Computed values

Task: estimate the PET-OMAD-S (machine-learned potential) result for tetragonal AlPb₄Ca₅ in No. 123.
Answer: elastic stiffness c44 22.59 GPa, Voigt-Reuss-Hill Poisson ratio ν_VRH 0.335, longitudinal wave velocity of the polycrystalline aggregate 2.858 km/s, isotropic aggregate V_S 1.424 km/s and Debye temperature from elastic constants 156.4 K

Task: estimate the AM05+SOC result for orthorhombic Ir₆TaHf₂Sc₃ in No. 65.
Answer: mean density of states in a window of roughly ±0.4 eV centred on E_F 0.673 states/eV per atom

Q: What does MACE-MPA-0 (machine-learned potential) give for monoclinic SnHf₂O in No. 9?
A: The Hill shear modulus is 27.69 GPa, the modulus of elasticity (Hill average) is 76.88 GPa, the Voigt-Reuss-Hill Poisson ratio ν_VRH is 0.388, the longitudinal wave velocity of the polycrystalline aggregate is 3.648 km/s, the isotropic aggregate V_S is 1.560 km/s and the Debye temperature from elastic constants is 200.5 K.

Q: What does PET-OMat-S (machine-learned potential) give for CsRbMg2SbP in P-3m1 (remark: without LO-TO splitting)?
A: The highest optical phonon frequency at Γ is 313 1/cm.

Q: What does PET-OMat-S (machine-learned potential) give for trigonal TiWSiC₃ in No. 156?
A: The cell volume per atom is 12.3 A^3/atom.

Q: What does HSE06 hybrid DFT give for orthorhombic SnPb₄Te₅ in No. 44 (on the lattice of Cd4SnTe5)?
A: The calculated lowest direct bandgap is 0.703 eV.
Experimentally, Pb0.8Sn0.2Te (alloy, Fm-3m) has a band gap of 0.21 eV (300 K, p-type, electrolyte contact, near-surface region, capacitance-voltage extrapolation).

Q: What does SevenNet-0+D3(BJ) (machine-learned potential) give for rhombohedral Zr₂LaNaO₆ in No. 146?
A: The bulk modulus is 131 GPa.

Task: estimate the DFT-LDA result for K2CuAuC4 in P4/mmm (remark: without LO-TO splitting).
Answer: highest optical phonon frequency at Γ 2012 1/cm

Q: What does SevenNet-0 (machine-learned potential) give for FeB-type MnB in Pnma?
A: The cell volume per atom is 8.3 A^3/atom.
Experiment gives it a volume of 8.59 Å³/atom (300 K, diffraction).

Task: estimate the PET-MAD-S 1.6+D3(BJ) (machine-learned potential) result for HfCl4 in P2/c (-2% biaxial strain in the (001) plane).
Answer: elastic strain energy 1.787 meV per atom and mean in-plane stress (negative in compression) -0.546 GPa

Task: estimate the DFT-LDA result for trigonal Sn₄NbS₆Se₄ in No. 156.
Answer: mean density of states in a window of roughly ±0.4 eV centred on E_F 0.196 states/eV per atom

Q: What does GGA-PBEsol give for tetragonal LuLiO₂ in No. 141?
A: The electron effective mass is 0.42 m_e.

Task: estimate the r2SCAN meta-GGA result for SnCd3STe3 in P3m1 (-1.6% biaxial strain in the (11-20) plane).
Answer: cell volume per atom 33.5 A^3/atom

Task: estimate the GGA-PBEsol result for SnGe3Te4 in Pmmm (at 2 GPa).
Answer: cell volume per atom 26.2 A^3/atom

Q: What does optB88-vdW give for orthorhombic Hg₄SnSeTe₄ in No. 44?
A: The E_f is -0.15 eV/atom.

Task: estimate the r2SCAN meta-GGA result for Y6As2SbBi3 in C2/m (-3% uniaxial strain along [100]).
Answer: mean density of states in a window of roughly ±0.4 eV centred on E_F 0.126 states/eV per atom, elastic strain energy 11.65 meV per atom and uniaxial normal stress (compression negative) -4.403 GPa

Task: estimate the MS1 result for rhombohedral InSc₂Se in No. 160.
Answer: cell volume per atom 22.7 A^3/atom

Task: estimate the GGA-PBEsol result for tetragonal Au₈W in No. 139.
Answer: mean density of states in a window of roughly ±0.2 eV centred on E_F 0.553 states/eV per atom

Q: What does GGA-PBEsol give for LaNiO3 in Pm-3m?
A: The mean density of states in a window of roughly ±0.2 eV centred on E_F is 0.302 states/eV per atom.

Q: What does WC give for tetragonal InCuCo in No. 107?
A: The bulk modulus is 155 GPa.

Task: estimate the MGGAC result for monoclinic MnC₂N₂S₂ in No. 12 (spins parallel).
Answer: magnetic moment per atom 0.71 μB per atom

Q: What does PET-OMat-S (machine-learned potential) give for Co4CuIn5 in P4/mmm?
A: The elastic stiffness c44 is 59.85 GPa, the Voigt-Reuss-Hill Poisson ratio ν_VRH is 0.340, the longitudinal wave velocity of the polycrystalline aggregate is 4.137 km/s, the isotropic aggregate V_S is 2.036 km/s and the Debye temperature from elastic constants is 272.1 K.

Task: estimate the SCAN result for hexagonal SrCu₄CS in No. 187 (remark: doubtful: it includes the strain energy of another functional's geometry).
Answer: E_f 0.43 eV/atom

Q: What does PBEsol+SOC give for orthorhombic AuCoFeV in No. 47 (remark: doubtful)?
A: The mean density of states in a window of roughly ±0.2 eV centred on E_F is 0.795 states/eV per atom, the highest spin magnetic moment among all atomic sites is 1.764 Bohr magnetons and the maximum absolute local orbital moment is 0.031 Bohr magnetons.

Task: estimate the vdW-DF2 result for trigonal GaCrF₆ in No. 143 (remark: doubtful: it includes the strain energy of another functional's geometry).
Answer: E − E(R-3 ordering) -0.411 meV per atom

Q: What does r²SCAN+rVV10 give for Zr2TiSe3Te3 in P3m1 (at 4.5 GPa)?
A: The calculated band gap is 0.00 eV.

Q: What does SCAN+rVV10 give for Hf4Pd4TlInSb2 in I-4 (remark: doubtful: it includes the strain energy of another functional's geometry)?
A: The E_f is -0.77 eV/atom.

Q: What does DFT-LDA give for GaAl2As3 in P3m1?
A: The cell volume per atom is 22.4 A^3/atom.

Q: What does GGA-PBEsol give for orthorhombic NiPt₂Co₂ in No. 44 (-0.75% biaxial strain in the (001) plane)?
A: The d_max from Ni to its first coordination shell is 2.983 Å and the (001) out-of-plane strain is 0.833 %.

Q: What does r2SCAN meta-GGA give for trigonal Al₅InNSb₅ in No. 156?
A: The E_f is -0.10 eV/atom.

Task: estimate the GGA-PBEsol result for MnCoSn in Cmcm.
Answer: mean density of states in a window of roughly ±0.4 eV centred on E_F 0.830 states/eV per atom, spin polarization ratio near the Fermi energy -16.01 % and highest spin magnetic moment among all atomic sites 2.958 Bohr magnetons

Q: What does HSE06 hybrid DFT give for triclinic Zn₂Ge₂PAs₃ in No. 1 (P1 order) (remark: doubtful: it includes the strain energy of another functional's geometry)?
A: The E − E(C2 ordering) is 47.02 meV per atom.